orthorhombic magnesium cerium lutetium germanide MgCeLuGe₂ (space group Cmmm), Si_Ge (next to 4 Ce, 1 Ge, 2 Lu and 2 Mg), with 25% silicon / r2SCAN+D3(BJ) / density of states N(E) averaged over approximately E$_{F}$ ± 0.4 eV 0.751 states/eV per atom / spin polarization near E$_{F}$ 57.38 % / net spin magnetisation per cell 1.563 μB / largest atomic spin magnetic moment 0.740 μB
cubic Li$_{2}$MgTl intermetallic (space group Fm$\bar{3}$m) / LDA (remark: doubtful) / density of states N(E) averaged over approximately E$_{F}$ ± 0.4 eV 0.293 states/eV per atom
quartz-type GeO$_{2}$, neutral Ge vacancy, 27-atom supercell / revPBE / net spin magnetisation per cell 4 μB / largest atomic spin magnetic moment 1.001 μB
layered perovskite MnK$_{2}$F$_{4}$, (001) surface, 6.6 Å thick / LDA / electron affinity (EA) 1.35 eV
rhombohedral indium gallium zinc oxide InGaZnO$_{4}$ (space group R3m), (11$\bar{2}$0) surface, 5.0 Å thick / PBE / computed smallest direct gap 1.171 eV [lab value: bulk InGaZnO4 (R-3m): band gap 3.5 eV (single crystal)]
triclinic GeSi$_{9}$ (space group P1) / PBEsol / computed widest gap in the density of states around E$_{F}$ 0.415 eV / computed HOMO-LUMO energy gap ΔE$_{HL}$ 0.415 eV
rock salt AlAs (space group Fm$\bar{3}$m) / rSCAN / atomic volume 18.2 A^3/atom [lab value: AlAs (F-43m): volume 22.67 Å³/atom (diffraction)]
WS2, neutral S-on-W antisite in a sheet, 36-atom cell / PBEsol / valence band maximum below the vacuum level 5.30 eV
monoclinic indium gallium aluminum phosphide In$_{2}$GaAl$_{3}$P$_{6}$ (space group Cm) / PBEsol / atomic volume 21.9 A^3/atom
CsVF4 (space group P-62m) / PBE / net magnetic moment μ 0.33 μB/atom
orthorhombic Ti$_{2}$Nb$_{2}$Co$_{3}$Ru intermetallic (space group Fmmm) / WC / net magnetic moment μ 0.51 μB/atom
GaAl2As3 (space group Imm2), (100) surface, 8.1 Å film / PBE+D3(BJ) / valence band maximum below the vacuum level 5.23 eV